Task: estimate the r2SCAN+D4 result for 1T-CrTe2 (remark: the magnetic order is undecided).
Answer: largest atomic moment 2.96 μB, magnetisation 0.38 T, size of the spin polarisation at Fermi level 29 % and lead of parallel spins over the best other order 2 meV per magnetic atom
Measurements on CrTe2 (P-3m1) find a saturation moment per atom of 0.7 μB (magnetisation).

Task: estimate the r2SCAN+rVV10 result for SnO2 (space group P2_1/c).
Answer: shear modulus 95 GPa and Young's modulus 247 GPa
In experiments on SnO2 (P42/mnm), the shear modulus is 101.7 GPa and the Young's modulus is 233 GPa.